First-principles data

[r2SCAN+SOC] C54-Si2Ti: volume = 14.0 Å³/atom [expt.: volume 14.14 Å³/atom (diffraction)]
[mBEEF] FeCo2Ga [Fm-3m], +0.8% biaxial strain in the (001) plane: volume = 11.4 Å³/atom [expt.: unstrained FeCo2Ga (Fm-3m): volume 11.80 Å³/atom (diffraction)]
[LDA] BaS4W [No. 141]: volume = 29.9 Å³/atom
[r2SCAN+SOC] Br2CsFSn [No. 11], at 3 GPa: volume = 27.9 Å³/atom
[MACE-MPA-0 (machine-learned potential)] Ba2O4PbSr [No. 65]: volume = 20.0 Å³/atom
[r2SCAN+rVV10] BInN2 [No. 115], ε_biax = -1.5% in the (110) plane: volume = 9.8 Å³/atom
[mBEEF] LiNa2Sb [No. 194]: volume = 25.0 Å³/atom
[TM] rocksaline MgMoN2, at 3 GPa: volume = 9.5 Å³/atom [expt.: MgMoN2 (P63/mmc) at ambient pressure: volume 9.68 Å³/atom (298 K, diffraction)]
[PET-MAD-S 1.6 (machine-learned potential)] Ag2As2BaCa [No. 164]: volume = 24.9 Å³/atom
[PET-OMAD-S (machine-learned potential)] Al2As2InN [No. 156]: volume = 19.8 Å³/atom
[PET-MAD-S 1.6 (machine-learned potential)] c-AsB, uniaxial [001] strain of -3%: volume = 13.5 Å³/atom [expt.: unstrained AsB (F-43m): volume 13.63 Å³/atom (diffraction)]
[PET-MAD-S 1.6 (machine-learned potential)] BCa3O3P [No. 194]: volume = 16.4 Å³/atom
[optB86b-vdW] LiRhTe2 [No. 164]: volume = 21.3 Å³/atom
[PET-OMAD-S (machine-learned potential)] ordered Sc0.5In0.5N [No. 129]: volume = 11.9 Å³/atom
[PBEsol] CoTaTi [No. 46]: volume = 14.6 Å³/atom
[LDA] AlAs4B2Ga [No. 38]: volume = 17.6 Å³/atom
[r2SCAN+rVV10] Nb2Sb3Ta [No. 44]: volume = 21.0 Å³/atom
[rMS-RPBEl] Al3InN3Sb [No. 6]: volume = 16.7 Å³/atom
[r2SCAN] MgSSeTe2Tl2 [No. 1]: volume = 32.7 Å³/atom
[PBEsol] In3AlGa2Sb6 [P31m]: volume = 31.6 Å³/atom
[PET-OMAD-S (machine-learned potential)] Al2AsBP2 [No. 119]: volume = 17.9 Å³/atom
[rVV10] Bi2S2Sb2SeTe3 [No. 8]: volume = 31.0 Å³/atom
[r2SCAN+rVV10] NiRu3 [No. 187]: volume = 12.8 Å³/atom
[BEEF-vdW] PdNi2AuSn2 [Cmmm]: volume = 18.8 Å³/atom
[PBEsol] Hg4SSe2Te [No. 38]: volume = 29.3 Å³/atom
[r2SCAN] PdV [No. 51], uniaxial [100] strain of +1.5%: volume = 14.0 Å³/atom
[r2SCAN+D3(BJ)-ATM] F6KRhSr [No. 149]: volume = 16.4 Å³/atom
[HSE06] ordered Sn0.4Si0.4Ge0.2 [No. 8]: volume = 25.9 Å³/atom
[PET-MAD-S 1.6 (machine-learned potential)] Mg2Pd3Sn [No. 12]: volume = 16.4 Å³/atom
[rVV10] Br6VZr [No. 162], at 4.5 GPa: volume = 25.5 Å³/atom
[PET-OMAD-S (machine-learned potential)] AgSSb [No. 12], at 3 GPa (remark: doubtful: it relaxed to a cell whose proportions differ from the given one's by over 8%): volume = 21.2 Å³/atom
[PET-MAD-S 1.6 (machine-learned potential)] Pb3Se2Sn3Te4 [No. 12]: volume = 32.4 Å³/atom